Simulation summary

1. trigonal Sc₂TaNbN₄ (P3m1), P3m1 order with 30% unlike pairs: PET-OMAD-S (machine-learned potential) GH 168.1 GPa, E_VRH 412.5 GPa, frequency of the highest optical mode at Γ in the computed cell 680.7 1/cm, total energy with respect to the P6̄m2 configuration with 40% unlike-atom pairs 84.34 meV/atom
2. MnFeP (P4/nmm): DFT-LDA mean density of states in a window of roughly ±0.4 eV centred on EF 0.899 states/eV per atom, highest spin magnetic moment among all atomic sites 2.186 μB; vs experiment: MnFeP (Pnma): ordered moment = 2.6 μB (for Mn)
3. monoclinic InGa₃Al₂P₆ (Pm), +1.5% uniaxial strain along [010]: SevenNet-l3i5 (machine-learned potential) strain energy per atom 1.553 meV/atom, stress along the uniaxial loading direction (positive for tension) 1.520 GPa
4. PtAsF, sheet: r2SCAN meta-GGA (remark: doubtful) electron affinity (EA) 4.2 eV
5. half-Heusler TiPtGe: GGA-PBEsol me* 0.54 mₑ
6. TiRh3 (Pm-3m), on the lattice of TiPd3: GGA-PBEsol computed electronic band gap 0.0 eV; vs experiment: unstrained TiRh3 (Pm-3m): band gap = 0 eV (a metal, no gap)
7. orthorhombic SnSiO₄ (Cmmm), +2.4% biaxial strain in the (001) plane, other dimensions held: GGA-PBEsol strain energy per atom 16.63 meV/atom, direction-averaged in-plane stress σip (positive for tension) 10.74 GPa
8. rocksalt BaS (Fm3̄m): GW (G0W0 from PBE) computed electronic band gap 3.6 eV; vs experiment: band gap = 3.81 eV (NaCl type, single crystal, 2 K, indirect, X conduction band to Gamma valence band)
9. monoclinic AlTaO₄ (P2/c): GGA-PBE formation enthalpy -2.9 eV atom⁻¹
10. beta-Si₃N₄ (P6₃/m): LAK computed minimum vertical band gap 5.626 eV; vs experiment: Si3N4 (c (cubic), Fd-3m): band gap = 4.8 eV
11. BaSrW2O8 (I-4): GGA-PBEsol formation enthalpy -2.7 eV atom⁻¹
12. MnFeCo2 (P4mm), -0.5% uniaxial strain along [100]: MEAM (force field) mean atomic volume 11 Å³/atom
13. SnGeSiN4 (Pm), +1% uniaxial strain along [100]: PET-OMat-S+D3(BJ) (machine-learned potential) strain energy per atom 0.503 meV/atom, stress along the uniaxial loading direction (positive for tension) 1.000 GPa
14. tetragonal B₂S₂Te (I4₁md), -1.2% uniaxial strain along [110]: MS2 computed electronic band gap 2.3 eV
15. tetragonal YSc₂InN₄ (I4̄m2): WC me* 0.30 mₑ
16. tetragonal Mg₂CdWTe₆ (I4/m): DFT-LDA computed electronic band gap 0.0 eV
17. monoclinic Ta₃VO₁₀ (Pm), -2% uniaxial strain along [100]: GLLB-SC computed electronic band gap 2.8 eV
18. Cd5Hg3S7Se (R3m), +1.5% uniaxial strain along [0001]: PET-OMat-S (machine-learned potential) mean atomic volume 27 Å³/atom
19. orthorhombic FeCoPtNi (Pmmm), -1.6% biaxial strain in the (001) plane: PW91 mean atomic volume 12 Å³/atom
20. orthorhombic CaCdCo₂Al₈ (Cmmm): GGA-PBE computed electronic band gap 0.0 eV
21. orthorhombic Ag₂PbGeSe₄ (Ama2): r2SCAN meta-GGA mean atomic volume 26 Å³/atom
22. cubic IrS₂ (Pa3̄): PBE+D3(BJ) compression modulus 180 GPa
23. tetragonal CsCuTiN₂ (P4̄m2): GGA-PBEsol mean atomic volume 17 Å³/atom
24. GeSe, 2D sheet: PW91 (remark: without LO-TO splitting) ω_max(Γ) 223 1/cm